DFT results

Within DFT (PBE), Ga3BAs4 in P-43m (remark: doubtful) is found to have a conduction-band effective mass of 0.23 m_e.
orthorhombic Al3TaLaSr3O12 in Amm2 (uniaxial strain ε = +1.6% along [100]) was studied in DFT (PBEsol), where its density of states within about 0.4 eV of the Fermi energy equals 0.252 states/eV per atom, its E(ε) − E(0) equals 2.166 meV atom⁻¹ and its uniaxial stress (tension positive) equals 3.877 GPa.
rock-salt zirconium(III) nitride was studied in r2SCAN meta-GGA, where its density of states within about 0.2 eV of the Fermi energy equals 0.324 states/eV per atom, its average vF equals 10.47 10⁵ m/s, its modulus of rigidity (Hill average) equals 160.8 GPa, its Hill-averaged Young's modulus equals 401.0 GPa, its elastic constant C11 equals 562.0 GPa and its elastic constant C12 equals 114.5 GPa. Experiment gives it a shear modulus of 159 GPa (NaCl type), a Young's modulus of 500 GPa (cubic), a C11 of 471 GPa (rock salt) and a C12 of 88 GPa (295 K, neutron scattering).
3R-molybdenum(IV) telluride was studied in optB88-vdW, where its computed smallest direct gap equals 0.961 eV. Measurements on MoTe2 (P63/mmc) find a smallest direct gap of 1.06 eV (spectroscopic ellipsometry).
Within DFT (PBE), C in Fd-3m is found to have a computed bandgap of 4.12 eV. Measurements on it find a band gap of 5.33 eV (diamond, 298 K).
dicesium tin hexaiodide double perovskite (+1% biaxial strain parallel to (110)) was studied in MACE-MPA-0 (machine-learned potential) (remark: without LO-TO splitting), where its top zone-centre optical mode equals 148 cm⁻¹.
Within MACE-MPA-0 (machine-learned potential), tetragonal TaLaTe in P4/nmm (8 GPa) is found to have a V/N of 26.6 Å3/atom.
cubic VZr3N4 in Pm-3m (+1% biaxial strain parallel to (001)) was studied in DFT (PBE), where its density of states within about 0.4 eV of the Fermi energy equals 0.287 states/eV per atom, its maximum local spin moment equals 1.695 μB, its E(ε) − E(0) equals 3.962 meV atom⁻¹ and its average in-plane stress (tensile positive) equals 5.514 GPa.
trigonal Ni3Co4Fe in P3m1 (sheared by +5.4% between the [11-20] and [1-100] axes) was studied in TPSS, where its magnetic moment per atom equals 1.39 μB/atom.
α-manganous sulfide was studied in DFT-LDA (remark: not the ground state; doubtful), where its modulus of rigidity (Hill average) equals 60.40 GPa, its Hill-averaged Young's modulus equals 144.5 GPa, its elastic constant C11 equals 228.7 GPa, its elastic constant C12 equals 4.42 GPa, its elastic constant C44 equals 38.88 GPa and its Poisson's ratio (Voigt–Reuss–Hill average) equals 0.196. Experiment gives it a C11 of 143 GPa (NaCl structure), a C12 of 74 GPa (NaCl structure) and a C44 of 52 GPa (NaCl structure).
Within DFT (PBEsol), tetragonal In2Y in P4/nmm is found to have an E_form of -0.41 eV atom⁻¹.
Within DFT (PBE), orthorhombic NiPd2CoFe2 in Amm2 is found to have a distance from Fe to its farthest first-shell neighbor of 2.686 Å.
Within DFT (PBE), V2Ta Laves phase (with the lattice vectors of HfV2) is found to have a density of states within about 0.2 eV of the Fermi energy of 1.500 states/eV per atom.
Within DFT (PBE), HgPbSTe in R3m is found to have an E_form of -0.21 eV atom⁻¹.
rhombohedral octalithium plumbate (Li8PbO6) in R-3 (uniaxial strain ε = -0.8% along [0001]) was studied in DFT (PBEsol), where its V/N equals 9.2 Å3/atom. Experiment gives unstrained Li8PbO6 (R-3) a volume of 9.24 Å³/atom (diffraction).
Within PBEsol+D3(BJ), rhombohedral ordered CsCl0.5Br0.5 in R-3m (remark: without LO-TO splitting) is found to have a top zone-centre optical mode of 124 cm⁻¹.
Within DFT (PBEsol), tetragonal PbAl2SrO6 in I-42m is found to have an E_form of -2.36 eV atom⁻¹.
Within DFT (PBE), cubic PbCoNb in F-43m (+4.5% (110) biaxial strain, out-of-plane dimension fixed) (remark: without LO-TO splitting) is found to have a top zone-centre optical mode of 185 cm⁻¹.
Bi2SSeTe in R3m was studied in optB88-vdW, where its E_form equals -0.43 eV atom⁻¹.
Ge2Sn3SiN8 in Pm (-1.5% biaxial strain in the (100) plane) was studied in DFT (PBE) (remark: doubtful), where its directional harmonic mean hole mass ⟨1/mh*⟩⁻¹ equals 1.932 m_e.
Within DFT-LDA, orthorhombic BiZn in Pbca (+1.6% (001) biaxial strain, out-of-plane dimension fixed) is found to have a density of states within about 0.4 eV of the Fermi energy of 0.147 states/eV per atom.
Within LDA (VWN), tetragonal ordered CoSi0.5Ge0.5 in P4/mmm (uniaxial strain ε = -1% along [110]) is found to have a magnetic moment per atom of 0.23 μB/atom.
cubic ZnCo5O8 in F-43m was studied in PBE+U, where its magnetic moment per atom equals 0.21 μB/atom.
hexagonal ReMoSe4 in P-6m2 (6 GPa) was studied in r²SCAN+D3(BJ), where its volume change equals -9.823 %.
tetragonal MoGa2O6 in P42/mnm was studied in CHGNet 0.3.0 (machine-learned potential) (remark: without LO-TO splitting), where its top zone-centre optical mode equals 737 cm⁻¹.
Within DFT (PBE), rhombohedral Nb2Ta2TiN5 in R3m is found to have a lattice parameter a of 3.097 Å, a c lattice constant of 38.16 Å, a mass density of 10.46 g/cc, a mean NN distance of 2.179 Å, a shortest N nearest-neighbour distance of 2.127 Å and a distance from N to its farthest first-shell neighbor of 2.229 Å.
ZnGa2S2Se2 in C2 was studied in DFT (PBEsol), where its conduction-band effective mass equals 0.17 m_e.
trigonal Zn2MgO3 in P3m1 (16 GPa) was studied in DFT (PBEsol), where its static dielectric constant equals 7.2.
MgZnSe2 in P3m1 was studied in r2SCAN meta-GGA, where its minimum optical phonon frequency ω_min at the Γ point (imaginary modes negative) equals 55.88 cm⁻¹.
Within SevenNet-l3i5 (machine-learned potential), HfWN2 in P-6m2 (-1% biaxial strain in the (10-10) plane) is found to have a V/N of 11.2 Å3/atom.
Within PET-OMat-S (machine-learned potential), wurtzite MgTe in P63mc (+0.5% biaxial strain in the (0001) plane) is found to have an E(ε) − E(0) of 0.332 meV atom⁻¹ and an average in-plane stress (tensile positive) of 0.308 GPa.
Within GW (G0W0 from PBE), burnt lime (CaO) is found to have a computed smallest direct gap of 6.212 eV. Measurements on it find a smallest direct gap of 6.88 eV (NaCl structure, 2 K, at X).